DFT results

| compound | symmetry | case | theory | volume [Å³/atom] | experiment |
|---|---|---|---|---|---|
| PbGe | P63/mmc | at 4.5 GPa | r2SCAN | 25 | - |
| cubic perovskite CsCdF3 | Pm-3m | -0.8% biaxial strain in the (001) plane | LDA | 17 | - |
| beta-gallium nitride | - | +0.75% uniaxial strain along [111] | PBE | 12 | unstrained GaN (P63mc): volume = 11.52 Å³/atom (diffraction) |
| rutile germanium dioxide | P4_2/mnm | - | LDA | 9 | volume = 9.20 Å³/atom (diffraction) |
| Sn2Mg3As2O2 | I4/mmm | - | WC | 18 | - |
| B2 CoAl | Pm-3m | - | PET-OMat-S (machine-learned potential) | 12 | - |
| LaScB2O6 | R-3 | - | MACE-MPA-0 (machine-learned potential) | 12 | - |
| rock-salt YS | Fm-3m | - | LDA | 20 | volume = 20.65 Å³/atom (diffraction) |
| Mg2Cr3FeO8 | C2/m | - | PBE+U | 11 | - |
| anatase TiO2 | I41/amd | -0.75% biaxial strain in the (001) plane | Buckingham (force field) | 11 | unstrained TiO2 (I41/amd): volume = 11.35 Å³/atom (298 K, diffraction) |
| YGaN2 | P-4m2 | - | SevenNet-0 (machine-learned potential) | 15 | - |
| Hg3NF3 | Pm-3m | - | LDA | 15 | - |
| W3MoO12 | P4/mmm | - | PBEsol | 14 | - |
| MgCu2 | Fd-3m | at 5 GPa | SevenNet-0 (machine-learned potential) | 14 | MgCu2 (Fd-3m) at ambient pressure: volume = 14.42 Å³/atom (diffraction) |
| TlGaAs2 | P4/mmm | - | PBEsol | 22 | - |
| Au2Cu2InSb | I4mm | - | MACE-MPA-0 (machine-learned potential) | 19 | - |